Simulation summary

Formula	Symmetry	System	Method	Remark	Result	expt.
GaAl3N4	P3m1	+1.6% uniaxial strain along [0001], other dimensions held	LAK	-	E_strained − E_unstrained 3.302 meV per atom; uniaxial stress (+ tensile, − compressive) 6.568 GPa	-
Ge1 O6 Si2	C222, orthorhombic	uniaxial [001] strain of -0.5%	r2SCAN meta-GGA	-	cell volume per atom 15 Å³/atom	-
Ba4 O12 Sn1 Zr3	P4/mmm, tetragonal	(001) biaxial strain, ε∥ = +2%, ε⊥ = 0	MACE-MPA-0 (machine-learned potential)	-	E_strained − E_unstrained 12.31 meV per atom; average in-plane normal stress (+ tensile, − compressive) 6.100 GPa	-
MoW2GeSi5	Cm	-	DFT (PBE)	-	ΔEf -0.3 eV/atom	-
Nb1 O2	I4_1/a, tetragonal	uniaxial [001] strain of -1.6%	DFT-LDA	doubtful: the gap is so narrow that the bands may be crossed or inverted	calculated minimum direct band gap 0.496 eV	-
Ba1 O6 Ru1 Sr1 Ti1	P4/nmm, tetragonal	-	HSE06 hybrid DFT	-	calculated energy band gap 0.0 eV	-
Os2 Rb1 Se6	Fd-3m, cubic	-	DFT (PBE)	-	ΔEf 0.0 eV/atom	-
ordered NaReAs0.5P0.5	P4mm, tetragonal	(001) in-plane biaxial strain of +1.5%	DFT (PBE)	-	cell volume per atom 19 Å³/atom	-
In4AsPN2	P-42m	-	PET-OMAD-S (machine-learned potential)	-	bulk elastic modulus 84 GPa	-
ordered OsGe0.25Si0.75	R3, rhombohedral	-	DFT (PBEsol)	-	cell length a 6.736 angstrom; lattice parameter c 8.365 angstrom; ρ 13.91 g cm⁻³; average nearest-neighbor distance ⟨dNN⟩ 2.393 angstrom; shortest bond length from Os to its first coordination sphere 2.384 angstrom; longest Os bond length in the first coordination shell 2.949 angstrom	-
O6 Pb1 Sb2	P-31m, trigonal	(11-20) in-plane biaxial strain of +0.5%	r2SCAN0	doubtful: the step to a band edge, which was taken from another method's bands, may not hold here	calculated energy band gap 4.3 eV	O6 Pb1 Sb2 (P-31m): optical gap 3.54 eV (taking the edge as indirect, at an unstated temperature, by diffuse reflectance, on a powder)
YH3	Fm-3m	-1.2% biaxial strain in the (001) plane	DFT (PBEsol)	-	DOS within ~0.2 eV of EF 0.081 states/eV per atom; E_strained − E_unstrained 0.011 meV per atom; average in-plane normal stress (+ tensile, − compressive) -0.204 GPa	-